Al3O3N (R-3m) / DFT-r2SCAN / volume 9.1 Å³/atom
Mn3GaN (manganese gallium nitride) (Pm-3m) / DFT-r2SCAN / volume 12.7 Å³/atom; vs experiment: volume = 11.85 Å³/atom (diffraction)
TlCs3At2I2 (Fm-3m) / HSEsol / volume 45.2 Å³/atom
TlAuBa (P-62m) / DFT-PBE / volume 31.3 Å³/atom
AgAl3S5 (P1) / r2SCAN+rVV10 / volume 21.0 Å³/atom
ilmenite-type magnesium titanium trioxide / DFT-PBE / volume 10.5 Å³/atom; vs experiment: volume = 10.25 Å³/atom (diffraction)
Pt2FeMnSb2 (P-4m2) / DFT-r2SCAN / volume 19.8 Å³/atom
MnRe2O8 (manganese perrhenate) (C2/m) / r2SCAN+rVV10 / volume 14.4 Å³/atom
In5Au8Dy3 (Pm-3m) / DFT-PBE / volume 21.5 Å³/atom
titanium(IV) oxide(B) (C2/m) / r2SCANh / volume 11.9 Å³/atom; vs experiment: TiO2 (P42/mnm): volume = 10.40 Å³/atom (diffraction)
Li14N5 (C2) / DFT-r2SCAN / volume 11.5 Å³/atom
Co2Cs5O7 (P2_1) / r2SCAN+U / volume 24.5 Å³/atom
NbZr2CrN4 (P4/mmm) / DFT-r2SCAN / volume 11.2 Å³/atom
Ni11Ta3Se2 (I4/mmm) / r2SCAN+rVV10 / volume 13.3 Å³/atom
Na7Cu2Cl11 (P-1) / DFT-r2SCAN / volume 24.2 Å³/atom
MnLi4NH3 (Pmmn) / r2SCAN+rVV10 / volume 8.8 Å³/atom
Co2P (P4/nmm) / DFT-r2SCAN / volume 10.8 Å³/atom; vs experiment: Co2P (Pnma): volume = 10.92 Å³/atom (diffraction)
TiOF2 (Amm2) / r2SCAN+U / volume 15.2 Å³/atom
PbAu3Na2 (R-3m) / DFT-r2SCAN / volume 22.4 Å³/atom
CaFeN2 (I-42d) / DFT-PBE / volume 12.4 Å³/atom
BiKF4 (P2_1) / DFT-r2SCAN / volume 15.6 Å³/atom
MnFe2O4 (manganous ferrite) (I-42m) / r2SCAN+U / volume 13.8 Å³/atom; vs experiment: MnFe2O4 (Fd-3m): volume = 10.96 Å³/atom (diffraction)
Pd2USi2 (I4/mmm) / DFT-PBE / volume 17.0 Å³/atom; vs experiment: volume = 17.67 Å³/atom (diffraction)
HSI (P2_1) / r2SCAN+D4 / volume 24.7 Å³/atom